Calculated properties

Crystal; Symmetry; Case; Theory; Remark; Result; experiment
Hf2N2Te; #137; -; r²SCAN; -; K0 126 GPa; -
LiTlBa2Mg4W2O8(PO4)4; #5; -; r2SCAN+rVV10; -; "elastic shear modulus 53 GPa; elastic modulus 132 GPa"; -
ZnF2; I-42d; -; HSE06; -; atomic volume 25 Å3/atom; ZnF2 (P42/mnm): volume 11.56 Å³/atom (293 K, diffraction)
magnesium oxide; #194; -; r²SCAN; -; atomic volume 9 Å3/atom; MgO (Fm-3m): volume 9.34 Å³/atom (diffraction)
ZrCoAs; Pnma; -; r²SCAN; -; atomic volume 15 Å3/atom; -
orthorhombic magnesium silicon nitride (100); #33; atoms: as cut; r²SCAN; -; "semilocal ionisation potential IP = E_vac − EV 6.01 eV; EA (semi-local DFT) 1.25 eV"; -
SrGeTeO6; #149; -; HSE06; -; theoretical electronic band gap 5.2 eV; -
Cd5Al4S11; C2; P on S's site; r2SCAN+rVV10, against HSE06's band edges; -; "position of the defect's donor level below E_CBM 2.17 eV; acceptor CTL w.r.t. VBM 1.96 eV; deepest defect transition level, from the nearer of the VBM and CBM 1.31 eV; E_peak of the acceptor emission 1.34 eV; defect capture barrier Eb (classical) 0.73 eV"; -
Na2Mo2S3; #2; -; r²SCAN; -; total magnetic moment per atom 0.0 μB/atom; -
Zn6ScTi2O4N5 (010); #36; -; r²SCAN; -; non-dissociative CH4 adsorption energy with the r2SCAN functional -0.39 eV; -
strontium thorate; #161; neutral O monovacancy, at the O-rich extreme; r²SCAN; -; formation enthalpy 6.9 eV; -
MnPd8Cu2; C2/m; -; r²SCAN; -; "elastic shear modulus 55 GPa; elastic modulus 150 GPa"; -
vanadium disulfide; #157; -; HSE06; -; theoretical electronic band gap 0.6 eV; -
NdTbGaAlO6; #4; -; HSE06; without LO-TO splitting; highest phonon wavenumber at q = 0 (without LO–TO splitting) 726 1/cm; -
Zr2W3Re; R-3m; -; LDA; -; "elastic shear modulus 90 GPa; elastic modulus 240 GPa"; -
MnFe5Co6; #71; -; r²SCAN; -; atomic volume 12 Å3/atom; -